Al3GaBP5 (Cm), +2% uniaxial deformation along [001]; GFN1-xTB (tight binding); energy relative to the unstrained cell: 2.055 meV/atom; uniaxial stress, positive in tension: 1.719 GPa
ordered Ga0.6Al0.4As (I-4m2), (001)-plane biaxial strain: -2%; PET-MAD-S 1.6 (machine-learned potential); energy relative to the unstrained cell: 6.227 meV/atom; mean in-plane stress, positive in tension: -2.227 GPa
C5H13Cl3N2Zn (P21); r2SCAN+D3(BJ) (remark: doubtful: the cell isn't fully relaxed); hole mass (harmonic mean over directions): 3.652 m_e
HfTiNi (Pnma); DFT-r2SCAN; formation energy: -0.3 eV per atom
SO2 (P42/mnm); rev-vdW-DF2; volume: 10 Å³ per atom [experiment: SO2 (Aea2): volume = 18.45 Å³/atom (143 K, diffraction)]
NiZn2In (P6_3/mmc), using the NiZn2Al cell parameters; DFT-PBEsol; theoretical band gap: 0.0 eV
AgTl5 (I4/mcm); HSE12s; lowest optical phonon at the zone centre (negative if imaginary): 16.39 cm⁻¹
Cd2Pd6B (Fm-3m); PET-MAD-S 1.6 (machine-learned potential); bulk modulus: 145 GPa
PbMgSn2Te4 (Cmmm); WC; formation energy: -0.4 eV per atom
Cu3Bi (I4/mmm), using the Ni3Bi cell parameters; DFT-HSE06 (remark: doubtful: it relaxed to a cell whose proportions differ from the given one's by over 8%); density of states within about 0.2 eV of the Fermi level: 0.253 states/eV per atom; mean Fermi velocity: 9.408 10⁵ m/s
Cs2GeCl5Br (I4mm), +3% uniaxial strain along [001]; DFT-HSE06; theoretical band gap: 3.3 eV
WMn2Al (P4/mmm), using the WMn2In cell parameters; DFT-PBEsol; orbital moment of the most magnetic element: 0.031 μB